Task: estimate the DFT (r2SCAN) result for monoclinic Be2Ge2P3Sb [C2, #5].
Answer: polycrystalline shear wave velocity 3.878 km/s and Debye characteristic temperature from elastic data 475.6 K

Task: estimate the DFT-PBEsol result for cubic TaKO3 (P4mm starting geometry).
Answer: incompressibility 204 GPa
In the lab, it shows a bulk modulus of 235 GPa (cubic perovskite, adiabatic).

Task: estimate the OFR2 result for beta-ZnNi [Pm-3m, #221].
Answer: mean atomic volume 11.5 Å3/atom
In experiments on it, the volume is 12.30 Å³/atom (diffraction).

Task: estimate the DFT (r2SCAN) result for cubic VRbN2 [Fd-3m, #227].
Answer: ν_VRH 0.337, v_L (polycrystal) 6.624 km/s, polycrystalline shear wave velocity 3.289 km/s and Debye characteristic temperature from elastic data 422.7 K

Q: What does DFT (r2SCAN) give for trigonal Al3In3P4As2 [P3m1, #156] (under biaxial strain of +3% in the (0001) plane, other dimensions fixed)?
A: The theoretical electronic band gap is 1.22 eV.

Q: What does DFT-PBEsol give for rhombohedral HgB2GeO6 [R-3, #148]?
A: The m_h* (harmonic average over directions) is 1.713 m_0.

Task: estimate the DFT-PBEsol result for orthorhombic Co2NiSi2 [Pmma, #51].
Answer: optical reflectivity at a wavelength of 589 nm 53.22 %, real part of the complex refractive index at 589 nm 2.365, imaginary part of the refractive index at 589 nm 2.983, real part of the complex refractive index at 193 nm 2.117 and imaginary part of the refractive index at 193 nm 2.461

Task: estimate the EAM (force field) result for tetragonal Pd2PtCo [I-4m2, #119].
Answer: mean atomic volume 13.8 Å3/atom

Task: estimate the DFT (LDA) result for cubic GaPdRhMn [F-43m, #216].
Answer: mean atomic volume 13.3 Å3/atom

Q: What does r²SCAN+D3(BJ) give for monoclinic C12H8N4O2 [C2/m, #12]?
A: The unit cell dimension a is 7.942 angstrom, the length of lattice vector b is 6.154 angstrom, the length of lattice vector c is 10.13 angstrom, the volumetric mass density is 1.633 g/cm3, the mean distance to the closest neighbouring atom is 1.163 angstrom and the ∠(a, c) of the conventional cell is 99.35 deg.

Q: What does HISS+SOC give for tetragonal IrBa2O4 [I4/mmm, #139] (under biaxial strain of +2% in the (001) plane)?
A: The mean atomic volume is 15.5 Å3/atom.

Q: What does evGW0@r²SCAN give for rhombohedral LiNaGeTeO6 [R3, #146] (under biaxial strain of +2% in the (0001) plane, other dimensions fixed)?
A: The theoretical electronic band gap is 6.08 eV.

Q: What does MACE-MPA-0 (machine-learned potential) give for rhombohedral CrLaH6 [R-3m, #166] (remark: not the ground state)?
A: The mean atomic volume is 9.3 Å3/atom.

Task: estimate the BEEF-vdW result for Ag2ZnGeS4 [I-42m] (remark: doubtful).
Answer: m_h* (harmonic average over directions) 0.335 m_0

Q: What does r²SCAN+D4 give for monoclinic C6Cl2N2S4 [P21/c, #14] (under biaxial strain of +1.2% in the (001) plane)?
A: The mean atomic volume is 17.1 Å3/atom.
When unstrained C6Cl2N2S4 (P21/c) is measured, the volume is 16.90 Å³/atom (293 K, diffraction).

Q: What does DFT (r2SCAN) give for tetragonal Hf2LaKO6 [P4/mmm, #123]?
A: The elastic stiffness coefficient c33 is 381.5 GPa, the elastic stiffness coefficient c44 is 82.33 GPa, the ν_VRH is 0.266, the v_L (polycrystal) is 6.456 km/s, the polycrystalline shear wave velocity is 3.644 km/s and the Debye characteristic temperature from elastic data is 504.4 K.